Calculated properties

Calculations on Cd$_2$OS (P4/mmm, #123) ((110) in-plane biaxial strain of -1%) with DFT (r2SCAN) yield an ε$_{zz}$ (z normal to the (110) plane) of 0.942 %.
With MACE-MPA-0+D3(BJ) (machine-learned potential), we obtain for As$_2$NbTa (Imm2, #44) ((100) in-plane biaxial strain of +0.8%) an E$_{strain}$ of 2.205 meV atom⁻¹ and a ⟨σ$_∥$⟩ (tension positive) of 2.549 GPa.
With DFT-PBE, we obtain for Cr$_4$Si$_5$Ti$_2$ (Ibam, #72) a volume per atom of 12.7 A^3/atom.
With r²SCAN+D3(BJ), we obtain for Br$_2$CdCl$_2$Zn (Cm, #8) a m$_e$* of 0.33 mₑ.
With DFT (r2SCAN), we obtain for α-silver orthovanadate (-2.25% biaxial (001) strain at constant perpendicular cell length) a m$_e$* of 1.31 mₑ.
Calculations on Ba2NbZrO6 (P4/mmm) with MACE-MPA-0 (machine-learned potential) yield an incompressibility of 151 GPa.
With PBE+U, we obtain for Li$_2$MnO$_8$V$_3$ (P31c, #159) a unit-cell edge length a of 5.925 angstrom and a unit-cell parameter c of 9.903 angstrom.
With DFT-PBE, we obtain for Ga$_5$In$_3$Sb$_8$ (Pm, #6) a unit-cell edge length a of 7.819 angstrom, a cell length b of 4.509 angstrom, a unit-cell parameter c of 14.95 angstrom, a density of 5.334 g/cc, a mean nearest-neighbour (NN) spacing of 2.723 angstrom and a conventional unit-cell parameter β of 100.1 degrees.
With DFT-PBE, we obtain for Ti3Hf2C2N3 (Imm2) a volume per atom of 10.8 A^3/atom.
With MACE-MPA-0 (machine-learned potential), we obtain for GeZnO2 (P3m1) a formation energy of -1.22 eV atom⁻¹.
With PBE+D3(BJ), we obtain for InSbSeTe$_2$ (R3m, #160) (+1.5% axial strain along [1-100] at fixed cross-section) an E$_{strain}$ of 1.515 meV atom⁻¹ and a tension-positive uniaxial stress of 1.102 GPa.
Calculations on Co2NI (P-4m2) with DFT-PBEsol (remark: without LO-TO splitting) yield a highest-frequency Γ mode without LO–TO splitting of 606 cm^-1.
Calculations on GeSi3O8 (P2/m) with DFT (LDA) yield a calculated E$_{gap}$ of 3.24 eV.
Calculations on AuIn$_3$ (P6$_3$/mmc, #194) with SevenNet-0 (machine-learned potential) yield a volume per atom of 26.9 A^3/atom.
With DFT-PBE, we obtain for hexagonal dinickel phosphide a density of states within about 0.2 eV of the Fermi energy of 0.639 states/eV per atom.
Calculations on wurtzite cadmium selenide (P6$_3$mc, #186) with PBEsol0 yield a calculated E$_{gap}$ of 1.73 eV. Experiment gives it a band gap of 1.7 eV (hexagonal).
With DFT (r2SCAN), we obtain for β-AuCd a density of states within about 0.2 eV of the Fermi energy of 0.233 states/eV per atom and an average electron speed at the Fermi level of 15.79 10⁵ m/s.
With r²SCAN+SOC, we obtain for rock-salt yttrium nitride (Fm-3m, #225) a volume per atom of 14.7 A^3/atom. As measured, it has a volume of 14.50 Å³/atom (diffraction).
With DFT-PBEsol, we obtain for HfZr (P-6m2, #187) ((0001) in-plane biaxial strain of -3%) (remark: doubtful) an E$_{strain}$ of 22.52 meV atom⁻¹.
Calculations on Pb3SeTe2 (P-6m2) with DFT-PBEsol yield a volume per atom of 31.9 A^3/atom.
Calculations on PbSiGe2 (P-4m2) with DFT-PBE yield a formation energy of 0.21 eV atom⁻¹.
Calculations on PbSSeSn (R3m, #160) (applied [1-100]–[0001] shear of +2.25%) with DFT-PBE yield a mean nearest-neighbour (NN) spacing of 2.908 angstrom, a distance from sulfur to the closest atom in its first coordination shell of 2.887 angstrom and a distance from sulfur to the furthest atom in its first coordination sphere of 3.088 angstrom.
With DFT-PBEsol, we obtain for S$_2$SeZn$_3$ (P3m1, #156) a static relative permittivity of 9.5.
With PET-MAD-S 1.6 (machine-learned potential), we obtain for Ge$_4$Si$_3$Sn (P-4m2, #115) (+1.6% axial strain along [001] at fixed cross-section) (remark: without LO-TO splitting) a highest-frequency Γ mode without LO–TO splitting of 393 cm^-1.
With DFT-PBE, we obtain for Mn$_6$N$_2$PtTa (P4/mmm, #123) (at the lattice parameters of Mn$_6$RuPtN$_2$) (remark: doubtful) a net spin moment of 1.10 μ_B/atom.
With PBE+U, we obtain for Ba$_2$Na$_3$O$_6$V (Fddd, #70) a volume per atom of 15.7 A^3/atom.
With HSE06@PBE, we obtain for HfO$_6$Pb$_2$Sn (Pmm2, #25) (+3.6% biaxial (001) strain at constant perpendicular cell length) a calculated E$_{gap}$ of 3.15 eV.
With MACE-MPA-0 (machine-learned potential), we obtain for Al$_4$Au$_4$BaZr (P4mm, #99) a C44 of 28.80 GPa, a ν$_{VRH}$ of 0.367, an aggregate compressional wave velocity V$_P$ of 3.502 km/s, an aggregate shear-wave velocity V$_S$ of 1.606 km/s and a θ$_D$ from elastic constants of 196.1 K.
With HSE06@PBE, we obtain for zirconium tetrachloride (ZrCl$_4$) (P2/c, #13) (+1.2% [100] uniaxial strain) a calculated direct band gap of 5.197 eV.
Calculations on MoAsF (P-6m2) with PBE+D3(BJ) yield a unit-cell edge length a of 2.870 angstrom, a unit-cell parameter c of 12.96 angstrom, a density of 6.820 g/cc and a mean nearest-neighbour (NN) spacing of 2.450 angstrom.
Calculations on BIn$_4$Sb$_5$ (Cm, #8) with DFT-PBE yield an average of the 4 shortest interatomic distances from the B site of 2.425 angstrom.
Calculations on Al$_2$LaO$_6$Y (R32, #155) ((10-10) in-plane biaxial strain of -3%) with DFT-PBE (remark: doubtful: the cells may differ in a second way, such as a distortion that only some of them made, so their differences needn't come from the stated change) yield a calculated direct band gap of 3.905 eV.